First-principles data

formula & symmetry & theory & volume [Å³ per atom] & experiment \\
\hline
Sc₅Pb₃ & P6₃/mcm & r²SCAN & 24.2 & volume 23.90 Å³/atom (diffraction) \\
W23RuRh48 & Pm & r²SCAN & 14.2 & - \\
CaPbTe₂ & P4/mmm & r²SCAN+rVV10 & 33.2 & - \\
Bi₁₆ZrTi₁₅O₅₆ & P-1 & r²SCAN & 12.9 & - \\